First-principles data

AlB2-type LuB₂ (space group P6/mmm) / HSE06 hybrid DFT / V/N 11.2 Å³ per atom; vs experiment: volume 11.26 Å³/atom (diffraction)
CsCl-type ScAl / r²SCAN+D4 / V/N 18.9 Å³ per atom
β-CdTeO₃ / r2SCAN meta-GGA / V/N 15.1 Å³ per atom; vs experiment: volume 14.95 Å³/atom (293 K, diffraction)
o-LuFeO₃ / r²SCANh / V/N 10.9 Å³ per atom; vs experiment: volume 10.94 Å³/atom (diffraction)
Fe₃Al₂Si₃O₁₂ garnet / vdW-DF2 / V/N 10.3 Å³ per atom; vs experiment: volume 9.51 Å³/atom (diffraction)
hexagonal Ni₂Mo₃O₈ (space group P6₃mc) / DFT (PBEsol) / V/N 10.6 Å³ per atom
orthorhombic Cs₂MgSn₃Se₈ (space group P2₁2₁2₁) / rev-vdW-DF2 / V/N 33.3 Å³ per atom; vs experiment: volume 33.29 Å³/atom (293 K, diffraction)
Sr2YTaO6 (space group P21/c) / PBE0 / V/N 14.0 Å³ per atom; vs experiment: volume 14.04 Å³/atom (293 K, diffraction)